Benchmark for MnP-type PdSi (Pnma)

Volume: expt.: 14.51 Å³/atom (diffraction) | calculated: r2SCAN+rVV10+SOC 14.64 Å³/atom; GGA-PBEsol 14.54 Å³/atom; optB88-vdW 15.37 Å³/atom; PET-MAD-S 1.6 (machine-learned potential) 14.73 Å³/atom; rMS-RPBEl 14.68 Å³/atom; MS0 14.54 Å³/atom; r²SCAN 14.76 Å³/atom; GGA-PBE 15.05 Å³/atom; rev-vdW-DF2 14.91 Å³/atom; HSE03 14.66 Å³/atom; HSE 14.61 Å³/atom; SCAN+rVV10 14.48 Å³/atom; PET-OMAD-S (machine-learned potential) 14.53 Å³/atom; DFT-LDA 14.28 Å³/atom
Thermal expansion at 300 K: expt.: 16 10⁻⁶/K | calculated: PET-OMAD-S (machine-learned potential) 10.69 10⁻⁶/K; r2SCAN, quasi-harmonic to first order 10.2 10⁻⁶/K; r²SCAN 10 10⁻⁶/K; GGA-PBEsol 8.828 10⁻⁶/K